When U2SiB (space group Pmn2_1) is calculated with r²SCAN, the magnetic moment is 0.00 μB per atom.

When Y2LuSbO6 (space group R3) is calculated with HSE, the formation energy is -2.96 eV per atom.

When RbPoF5 (space group Ima2) is calculated with r²SCAN, the volume is 17.2 Å³ per atom.

When Ni2Te3 (space group P6_3/mmc) is calculated with r²SCAN, the bulk modulus is 42 GPa.

We ran PBEsol's harmonic phonons, and in part a learned potential's expansion of a structure that it relaxed and DFT didn't on InK3Br3Cl (space group Pm-3m) and found that its zero-point shift of the gap is -116 meV, its shift of the gap at 300 K from the static crystal's is -412 meV and its change of the gap with temperature near 300 K is -1.113 meV/K.

When ordered Cs0.2K0.8Cl (space group P4/nmm) is calculated with r2SCAN+rVV10, the magnetic moment is 0.00 μB per atom.

We ran GGA-PBE on lithium pertechnetate (space group F-43m) and found that its formation energy is -1.74 eV per atom.

We ran r2SCAN+U+rVV10 on Cr2O3F (space group Cc) and found that its density is 4.79 g/cm³ and its states at Fermi level is 0.229 per eV per atom.

We ran DD-r2SCANH on sodium hexafluorophosphate (space group R-3) and found that its excess of the least direct gap over the band gap by DD-r2SCANH is 0.05 eV.

We ran r2SCAN+U on VCrYO7 (space group P1) (element: Li) and found that its mean voltage of filling it with Li is 3.31 V and its capacity on filling it with Li is 86 mAh/g.

We ran r²SCAN on Ga4Sr (space group I4/mmm) and found that its volume is 20.9 Å³ per atom. Measurements on it find a volume of 21.22 Å³/atom (120 K, diffraction).

We ran r²SCAN on potassium dicyanamide (space group P-62m) (non-spin-polarized) and found that its formation energy is -0.24 eV per atom.

We ran r²SCAN on trisodium phosphate (space group I-42d) and found that its formation energy is -2.34 eV per atom. In experiments on Na3PO4 (tetragonal, P-421c), the formation enthalpy is -1917 kJ/mol (298 K).

When PdCl3 (space group C2) is calculated with r2SCAN+rVV10, the formation energy is -0.61 eV per atom.

We ran HSE on IrKSe2 (space group R-3m) and found that its calculated least direct gap is 2.14 eV.

We ran r²SCAN on CuPt2Mn (space group P4/mmm) and found that its calculated band gap is 0.00 eV.

When TiCs2SiO5 (space group C2) is calculated with r²SCAN, the magnetic moment is 0.00 μB per atom.

We ran r2SCAN+U on FeCoBi2O6 (space group Cm) and found that its largest atomic moment is 3.71 μB, its magnetisation is 0.00 T and its lead of parallel spins over the best other order is -150 meV per magnetic atom.

We ran PBE+D3 on antimony trifluoride (space group Cm) and found that its formation energy is -2.31 eV per atom. Experiment gives SbF3 (orthorhombic, Ama2) a formation enthalpy of -915.5 kJ/mol (298 K).

When Ti5Hg3O12 (space group P2) is calculated with GGA-PBE, the density is 1.61 g/cm³, the energy above competing phases is 65 meV/atom and the cohesive energy is 5.51 eV/atom.

When double perovskite strontium copper tellurate is calculated with GGA-PBE, the volume is 13.1 Å³ per atom. As measured, Sr2CuTeO6 (I4/m) has a volume of 12.49 Å³/atom (diffraction).

We ran r2SCAN+U on Fe2MoO6 (space group P42/mnm) and found that its density is 5.26 g/cm³.

We ran r2SCAN+rVV10 on SrCa2Cl6 (space group Immm) and found that its formation energy is -2.81 eV per atom.

When ordered Na0.5Li0.5BH4 (space group P3m1) is calculated with HSE, the volume is 8.7 Å³ per atom.